DFT results

r2SCAN+rVV10+SOC predicts that Cr2WV (P4/mmm) has a density of states within about 0.4 eV of the Fermi energy of 0.585 states/eV per atom.

HSEsol predicts that an AgYSrSe3(100) slab (P2_1/m) (thickness t = 8.0 Å) (remark: doubtful: it includes the strain energy of another functional's geometry) has a surface energy per unit area of 0.80 J m-2.

HSE06 predicts that Hf replacing Zn (HfZn) in chalcopyrite ZnSiP2 (sublattice concentration 1/8) (remark: doubtful: a hybrid seldom loses a moment, so this one has probably kept a false state from its start) has a theoretical largest spacing between adjacent energy levels near the Fermi level of 1.512 eV, a theoretical energy separation between the highest filled and lowest empty states of 0.000 eV, a net spin magnetisation per cell of 0.000 μ_B and a max. atomic spin moment m_s of 0.000 μ_B. Experimentally, ZnSiP2 (chalcopyrite, I-42d) has a band gap of 2.1 eV (earlier experiments on single crystals).

rev-vdW-DF2 gives a GeSi2(100) slab (P2_1/m) (11.0 Å layer with hydrogen surface passivation) a theoretical direct band gap of 1.154 eV.

HISS predicts that Ga5IrZr3 (P31m) has a density of states within about 0.4 eV of the Fermi energy of 0.306 states/eV per atom.

HISS+SOC predicts that an Al2GaSb3(010) slab (Cc) (thickness t = 6.5 Å) has a valence band maximum below the vacuum level of 5.40 eV.

HSE06 predicts that In4AuIrCa2 (Pm) has a theoretical electronic band gap of 0.00 eV.

optB88-vdW gives a RuWTa4(110) slab (P4/mmm) (thickness t = 4.5 Å) a workfunction of 4.19 eV.

AM05 predicts that Al6Ni5Pt (P4/mmm) has a density of states within about 0.4 eV of the Fermi energy of 0.415 states/eV per atom.

PET-OMat-S (machine-learned potential) predicts that FeTiTa (Imma) has a bulk modulus B of 174 GPa.

r2SCAN gives FeMg2BaH8 (P-3m1) an enthalpy of formation of -0.44 eV per atom.

r2SCAN gives Cu replacing Sn (CuSn) in TiSn2O4 (P4_2/mbc) (sublattice concentration 1/8) (remark: doubtful: the moment doesn't fit the electron count, so bands are partly filled on this k-mesh) a net spin magnetisation per cell of 0.518 μ_B and a max. atomic spin moment m_s of 0.357 μ_B.

WC gives Pt replacing Pd (PtPd) (site 1 of 5) in AlZnPd14 (P4/mmm) (sublattice concentration 1/28) (remark: doubtful: it includes the strain energy of another functional's geometry) a substitution energy of 0.00 eV.

vdW-DF3-opt1 predicts that Sb replacing Ge (SbGe) in Rh5Sr2Ge4 (Fmmm) (sublattice concentration 1/12) (remark: doubtful: it includes the strain energy of another functional's geometry) has a substitution energy of 0.38 eV.

HSE06 gives a Cu2Co(001) slab (P2/m) (thickness t = 12.3 Å) a workfunction of 4.83 eV.

PBEsol gives a Sc5GeTe5(100) slab (C2/m) (thickness t = 12.1 Å) a theoretical electronic band gap of 0.00 eV.

r2SCAN+SOC predicts that Ag19AuSn8 (P1) has a density of states within about 0.4 eV of the Fermi energy of 0.296 states/eV per atom.

HSE06 predicts that an Al2CuRu3(10-10) slab (P-3m1) (thickness t = 3.6 Å) has a workfunction of 4.43 eV.

HSE06 predicts that ordered Hf0.5Ti0.5Ni (R-3m) has a density of states within about 0.2 eV of the Fermi energy of 0.375 states/eV per atom and an average band velocity magnitude at E_F of 3.354 10⁵ m/s.

PBEsol+D3(BJ)-ATM predicts that Au2LaGe2 (Fmmm) has an average volume per atom of 19.8 A^3/atom.

PBEsol predicts that Sb replacing Co (SbCo) in SnCoLi2S4 (Pc) (sublattice concentration 1/4) has a substitution energy of 0.74 eV.

rev-vdW-DF2 gives ordered HgSe0.25S0.75 (Pm) an average volume per atom of 25.5 A^3/atom.

rVV10 gives Co replacing S (CoS) in GaS (R-3m) (sublattice concentration 1/14) a substitution energy of 4.00 eV.

MVS predicts that ordered PbIn1.5Ga0.5O4 (R-3m) has a theoretical electronic band gap of 1.74 eV.